Computed values

At the HSE level, orthorhombic Au₂BaPbTe₄ in I222, #23 shows a V/N of 36.2 Å³ per atom.
At the PET-OMat-S+D3(BJ) (machine-learned potential) level, C6Br4O6Ru2 in C2/m shows a V/N of 20.0 Å³ per atom.
According to PET-MAD-S 1.6 (machine-learned potential), triclinic As₈Mg₃Si₄Zn in P1, #1 has a V/N of 23.1 Å³ per atom.
According to GGA-PBEsol, tetragonal As₃Hf₂S in P4mm, #99 has a V/N of 18.0 Å³ per atom.
According to GGA-PBEsol, ScNi4Au in F-43m has a V/N of 12.7 Å³ per atom.
According to SevenNet-0 (machine-learned potential), SrRh2B2N in I4/mmm has a V/N of 13.0 Å³ per atom.
According to r²SCAN, WNbGeSi3 in Cm has a V/N of 14.4 Å³ per atom.
According to r²SCAN, rhombohedral GePt₂SiTi₂ in R3m, #160 (-0.75% [0001] uniaxial strain) has a V/N of 17.1 Å³ per atom.
At the LDA level, SnCdSeTe in P4mm shows a V/N of 26.1 Å³ per atom.
At the r²SCAN level, cubic CaCl₂ in Fm3̄m, #225 shows a V/N of 25.1 Å³ per atom. Experimentally, CaCl2 (Pnnm) has a volume of 28.09 Å³/atom (diffraction).
According to HSE, hexagonal Al₂Ti in P6/mmm, #191 has a V/N of 15.8 Å³ per atom. Experimentally, Al2Ti (Cmmm) has a volume of 16.09 Å³/atom (diffraction).
According to optB86b-vdW, cubic N₄Si₃ has a V/N of 8.4 Å³ per atom. Experiment gives N4Si3 (P63/m) a volume of 10.42 Å³/atom (diffraction).
According to r²SCAN0, cubic BaF₂ has a V/N of 19.6 Å³ per atom. As measured, it has a volume of 19.86 Å³/atom (diffraction).
At the PET-OMat-S+D3(BJ) (machine-learned potential) level, tetragonal AgAlSnTe₄ in I4̄, #82 shows a V/N of 32.2 Å³ per atom.
According to r²SCAN, Cs2FeCdC6N6 in Fm-3m has a V/N of 19.3 Å³ per atom.
According to HSE, Pb4SeTe3 in P4/mmm (+3% biaxial strain in the (110) plane) has a V/N of 35.3 Å³ per atom.